Computed values

Sn3Ge in C2 by r²SCAN -> heat of formation 0.08 eV atom⁻¹
KSn2Br5 in I4/mcm by r2SCAN+rVV10 -> heat of formation -1.14 eV atom⁻¹
Sr$_{2}$ZnF$_{2}$ in I4/mmm, #139 by r²SCAN -> heat of formation -2.51 eV atom⁻¹
molybdenum disulfide in P6$_{3}$/mmc, #194 by HSE06+D3 -> heat of formation -0.96 eV atom⁻¹ [observed: formation enthalpy -275.4 kJ/mol, or -0.9514 eV/atom (298 K)]
L12 Pt$_{3}$Ga by r²SCAN -> heat of formation -0.46 eV atom⁻¹ [observed: formation enthalpy -165 kJ/mol (powder, direct synthesis calorimetry at 1373 K)]
LaRu$_{2}$Ga$_{2}$B in P4/mmm, #123 by r²SCAN -> heat of formation -0.68 eV atom⁻¹
ordered OsTe$_{0.75}$Se$_{1.25}$ in P1, #1 by r2SCAN+rVV10 -> heat of formation -0.20 eV atom⁻¹
Cu$_{4}$Zn$_{3}$Al in Im$\bar{3}$m, #229 by r²SCAN -> heat of formation -0.15 eV atom⁻¹
BiScSe3 in R3m by vdW-DF-cx -> heat of formation -1.03 eV atom⁻¹
KTlGa$_{2}$Te$_{3}$ in C2/m, #12 by r2SCAN+rVV10 -> heat of formation -0.61 eV atom⁻¹
ZnBeS$_{2}$ in Cm, #8 by HSE06 -> heat of formation -1.05 eV atom⁻¹
Cu$_{3}$GaS$_{4}$ in I$\bar{4}$2m, #121 by r²SCAN -> heat of formation -0.51 eV atom⁻¹